PET-MAD-S 1.6 (machine-learned potential) gives scheelite-type SrMoO4 (I41/a) a cell volume per atom of 14.6 Å^3/atom. As measured, it has a volume of 14.55 Å³/atom (diffraction).
PBE gives tetragonal WHfO5 (I4mm) (P = 20 GPa) a cell volume per atom of 14.1 Å^3/atom.